Computed values

r2SCAN predicts that the (10-11) surface of CaSnO3 in R-3 (18.2 Å film) has a VBM depth below vacuum of 5.22 eV. Measurements on CaSnO3 (Pnma) find an ionisation energy of 8.207 eV (film, 17 nm, in situ UPS).
HSE06 gives Bi substituting for Te (site 3 of 7) in HgZn$_7$SeTe$_7$ in Pm (1 in every 14 substituted) (remark: doubtful: it includes the strain energy of another functional's geometry) a substitution energy E$_{sub}$ of 1.88 eV.
HSE06 gives a (110)-oriented Ti$_3$NbRu$_4$ surface in P4/mmm (film 4.3 angstroms in thickness) (remark: doubtful) an average DOS within approximately ±0.2 eV of the Fermi level of 0.499 states/eV per atom.
r2SCAN gives a (100) film of Pt$_2$ZnGa$_2$ (film thickness ~14 Å, plane indexed on the ordered lattice, Sn replacing the outermost Ga atoms) a WF of 4.74 eV.
PBEsol gives Ga$_2$BP$_3$ in Cm an effective mass of electrons of 0.31 m0.
PBEsol gives a (11$\bar{2}$0)-oriented TiHf$_2$NbC$_4$ surface in R3m (film 4.8 angstroms in thickness) a computed bandgap of 0.00 eV.
r2SCAN+SOC gives SrCd$_2$Ge$_2$ in I4/mmm an average DOS within approximately ±0.2 eV of the Fermi level of 0.370 states/eV per atom.
HSE06 predicts that a (110)-oriented Pd$_5$Ag$_3$ surface in Fmmm (film 11.4 angstroms in thickness) has a WF of 4.99 eV.
MS-B86bl predicts that a (11$\bar{2}$0)-oriented PtPdSi$_4$ surface in R$\bar{3}$m (film 8.2 angstroms in thickness) has a computed bandgap of 0.00 eV.
HSE06 gives a (11$\bar{2}$0)-oriented BaNiGa$_2$ surface in R$\bar{3}$m (film 10.4 angstroms in thickness) a computed bandgap of 0.00 eV.
PBEsol predicts that a neutral vacancy on the O sublattice (site 1 of 3) in CaRuPb$_2$O$_6$ in P2$_1$/c (40-atom supercell, elemental reference states) has a defect formation enthalpy ΔH$_f$ of 2.74 eV.
MACE-MPA-0 (machine-learned potential) gives AuCu$_2$Zn in I$\bar{4}$m2 a C$_{44}$ of 54.48 GPa, a VRH Poisson's ratio of 0.366, a v$_L$ (polycrystal) of 3.903 km s⁻¹, a shear sound speed (polycrystalline) of 1.792 km s⁻¹ and a θ$_D$ from elastic constants of 249.2 K.